Computed values

formula & space group & system & measured & functional & remark & result \\
\hline
SrZn$_2$F$_6$ & #162 & +2% strain along [1$\bar{1}$00], no Poisson relaxation & - & r²SCAN & without LO-TO splitting & highest-frequency Γ mode without LO–TO splitting 439 cm^-1 \\
tetragonal barium peroxide & #139 & - & - & GGA-PBEsol & doubtful: two programs disagree under PBEsol & n$_e$ − n$_o$ 0.068 \\
Zr$_2$Ta$_2$SiGe & #74 & - & - & r²SCAN & - & mass density 9.696 g/cm3; average distance from each atom to its closest neighbor 2.750 Å; unit-cell edge length a 5.433 Å; b-axis length 5.433 Å; c-axis length 14.97 Å; avg. distance from Ge to its 9 NNs 2.789 Å \\
MoPd$_3$ & #59 & - & - & GGA-PBEsol & without LO-TO splitting & highest-frequency Γ mode without LO–TO splitting 234 cm^-1 \\
Mg$_3$HfZrTiN$_6$ & #5 & - & - & optPBE-vdW & - & heat of formation -1.55 eV per atom \\
BaIn$_4$Bi$_2$ & #12 & - & - & GGA-PBEsol & - & incompressibility 29 GPa \\
Hf$_4$SiP & #97 & - & - & r²SCAN & - & DOS within ~0.2 eV of E$_F$ 0.309 states/eV per atom; direction-averaged Drude plasma frequency 3.818 eV; ab-plane unscreened plasma frequency 2.247 eV; bare c-axis plasma frequency ω$_p$,c 5.801 eV; direction-averaged ρλ 20.52 10⁻¹⁶ Ω m²; in-plane ρλ product 46.32 10⁻¹⁶ Ω m² \\
Pb$_4$CGe$_3$ & #156 & - & - & GGA-PBEsol & - & heat of formation 0.60 eV per atom \\
BaSrPBr & #160 & - & - & GAM & - & computed bandgap energy 1.55 eV \\
Ga5P4Sb & R3m & on the lattice of In5P4Sb & - & HISS & - & computed bandgap energy 0.00 eV \\
YTiBr$_6$ & #146 & - & - & LDA & - & net magnetic moment μ 0.12 μB/atom \\
ordered Sr$_{0.5}$Ca$_{0.5}$N$_2$ & #5 & uniaxial strain ε = +2% along [010] & - & r²SCAN & - & average volume per atom 14.1 Å^3/atom \\
CuHf$_2$Sb$_3$ & #115 & - & - & PET-OMat-S (machine-learned potential) & - & lowest q = 0 optical phonon frequency ν$_{opt}$ (minus sign if imaginary) 63.10 cm^-1 \\
BaCo$_2$Ge$_2$ & #139 & - & - & r²SCAN & - & average volume per atom 19.6 Å^3/atom \\
Mg$_2$NiAg & #225 & - & - & GGA-PBEsol & - & heat of formation -0.14 eV per atom \\
ordered Mg$_{0.25}$Cd$_{0.5}$Zn$_{0.25}$ & #225 & - & - & PET-OMAD-S (machine-learned potential) & without LO-TO splitting & highest-frequency Γ mode without LO–TO splitting 205 cm^-1 \\
LiBaAlBi$_2$ & #119 & - & - & r²SCAN & doubtful: the gap is so narrow that the bands may be inverted & harmonic mean of the directional hole effective masses 0.057 m_e \\
Hf$_4$SnPbAs$_6$ & #121 & (100) in-plane biaxial strain of +1.6% & - & HSE06 & doubtful & DOS within ~0.4 eV of E$_F$ 0.357 states/eV per atom; ΔE vs. the undeformed cell 8.149 meV/atom \\
rock-salt titanium carbide & #225 & uniaxial strain ε = +1% along [110] & unstrained TiC (Fm-3m): volume = 10.13 Å³/atom (diffraction) & MS-B86bl & - & average volume per atom 10.3 Å^3/atom \\
KZnHgAlS$_4$ & #5 & - & - & r²SCAN & doubtful: the cell and its end members may not have kept one structure & KHg$_2$AlS$_4$–KZn$_2$AlS$_4$ mixing energy (I222 endmembers as reference) 6.984 meV/atom \\
GaSbSeTe2 & C2/m & on the lattice of ScSbSeTe2 & - & r2SCAN+D3(BJ) & without LO-TO splitting & highest-frequency Γ mode without LO–TO splitting 193 cm^-1 \\
In$_4$PAs$_2$Sb & #160 & - & - & GGA-PBEsol & without LO-TO splitting & highest-frequency Γ mode without LO–TO splitting 303 cm^-1 \\
Au3Cu & Pm-3m & -1% biaxial strain in the (110) plane & - & EAM (force field) & - & ΔE vs. the undeformed cell 1.828 meV/atom; mean in-plane stress σ$_∥$ (positive = tensile) -1.867 GPa \\
Zn$_3$GaAlO$_6$ & #160 & - & - & HSE06 & - & computed bandgap energy 3.16 eV \\